Calculated properties

Formula & Symmetry & Functional & E$_{f}$ [eV per atom] & lab value \\
\hline
potassium niobate & Pm$\bar{3}$m & PBEsol & -2.59 & KNbO3 (orthorhombic perovskite, Amm2): formation enthalpy = -1336 kJ/mol (powder, 298 K, oxide melt solution calorimetry with thermochemical cycle) \\